DFT (PBEsol) gives 2H-silicon carbide (space group P6$_3$mc, #186) (shear strain of +2.25% between the [0001] and [1-100] directions) a static k value of 10.6. Experiment gives unstrained SiC (α, P63mc) a static permittivity of 9.7 (static (0 Hz)). DFT (PBEsol) predicts that calcite (calcium carbonate) (P = 6 GPa) has a static k value of 14.6. As measured, CaCO3 (calcite, R-3c) at ambient pressure has a static permittivity of 8. DFT (r2SCAN) gives elpasolite dipotassium sodium hexafluoroaluminate a static k value of 6.1. DFT (PBEsol) predicts that B$_4$P$_2$AsSb (space group Pmm2, #25) (remark: doubtful) has a static k value of 10.7. DFT (PBEsol) predicts that SnS (space group Pnma) (-2.4% biaxial strain in the (010) plane, other dimensions held) (remark: doubtful) has a static k value of 58.2. When unstrained SnS (orthorhombic, distorted NaCl, Pnma) is measured, the static permittivity is 32. DFT (PBEsol) gives CaLa2S4 (space group I-42d) (+2% biaxial strain in the (001) plane) a static k value of 21.8. DFT (PBE) predicts that CuLiFBr (space group R3m, #160) (remark: doubtful) has a static k value of 48.4. DFT (PBEsol) gives α-quartz silica (space group P3$_2$21, #154) a static k value of 4.6. In the lab, it shows a static permittivity of 4.6 (quartz, 298 K, at 1 MHz). DFT (PBEsol) gives zinc-blende aluminum phosphide (+1% isotropic strain within the (111) plane) a static k value of 10.6. In experiments on unstrained AlP (zincblende, F-43m), the static permittivity is 9.8. DFT (PBEsol) gives MgK$_2$H$_4$ (space group I4/mmm, #139) (+2.4% isotropic strain within the (001) plane) a static k value of 8.5. DFT (PBE) predicts that B1 magnesium telluride has a static k value of 26.0. As measured, MgTe (β, wurtzite, P63mc) has a static permittivity of 6.1. DFT (PBEsol) predicts that PbGeSi2O8 (space group C2/m) (remark: doubtful) has a static k value of 18.1. DFT (PBEsol) predicts that Ga$_2$BP$_3$ (space group Imm2, #44) (+3% (001) biaxial strain, out-of-plane dimension fixed) (remark: doubtful) has a static k value of 12.8. DFT (PBE) gives CuAu-ordered AlGaAs$_2$ (space group P-4m2, #115) (+1% isotropic strain within the (001) plane) (remark: doubtful) a static k value of 14.6. DFT (PBEsol) predicts that LiBaF3 (space group Pm-3m) (+4.5% shear strain between [110] and [001]) has a static k value of 15.5. In the lab, unstrained LiBaF3 (cubic, Pm-3m) shows a static permittivity of 11.71. DFT (PBE) gives 2H-CuScO$_2$ (+0.8% isotropic strain within the (0001) plane) a static k value of 14.6. DFT (PBEsol) gives Al$_3$InN$_4$ (space group P3m1, #156) (-0.5% isotropic strain within the (0001) plane) a static k value of 9.7. DFT (r2SCAN) gives tungsten dinitride (space group P-6m2, #187) ([1-100] axis strained by +2%, remaining dimensions unchanged) a static k value of 13.5. DFT (PBE) predicts that gallium phosphide (space group R-3m, #166) (-0.8% isotropic strain within the (10-10) plane) (remark: doubtful) has a static k value of 13.9. In the lab, unstrained GaP (cubic, F-43m) shows a static permittivity of 11.11. DFT (LDA) predicts that wurtzite beryllium telluride has a static k value of 8.3. PBE+D3 gives lithium hydride (space group Fm-3m, #225) a static k value of 13.3. Measurements on it find a static permittivity of 13.2 (298 K, 6Li isotope). PBE+D3(BJ) gives MoWS$_4$ (space group P-6m2, #187) a static k value of 12.3. DFT (PBEsol) predicts that alpha-beryllium oxide ([0001] axis strained uniaxially by -1.6%) has a static k value of 7.0. When unstrained BeO (P63mc) is measured, the static permittivity is 6.8 (ceramic). DFT (PBEsol) gives B1 lithium chloride a static k value of 11.4. When LiCl (Fm-3m) is measured, the static permittivity is 11.1. PBE+D3(BJ) gives rock-salt ZnO (space group Fm-3m) a static k value of 25.6. When ZnO (P63mc) is measured, the static permittivity is 8.33. DFT (PBE) predicts that boron phosphide (space group F-43m, #216) (cell parameters taken from BAs) has a static k value of 9.4. Experiment gives unstrained BP (F-43m) a static permittivity of 11. DFT (PBE) gives TiGeO$_4$ (space group Cmmm, #65) (remark: doubtful) a static k value of 149.2. DFT (PBEsol) gives GaLuO$_3$ (space group P3m1, #156) (-2.4% isotropic strain within the (0001) plane) a static k value of 11.5. DFT (PBEsol) predicts that tin dioxide (space group I4$_1$/amd, #141) (cell parameters taken from TiO$_2$) has a static k value of 9.8. In experiments on unstrained SnO2 (cassiterite, P42/mnm), the static permittivity is 14 (natural mineral, dielectric-liquid separation method). AM05 predicts that rock-salt barium selenide (space group Fm-3m, #225) has a static k value of 14.3. In experiments on it, the static permittivity is 10.7. DFT (PBE) gives CsNaCl2 (space group #166) ((0001) in-plane biaxial strain of +3%) a static k value of 8.8. DFT (r2SCAN) gives Zn$_4$S$_3$Se (space group Pm, #6) a static k value of 8.8.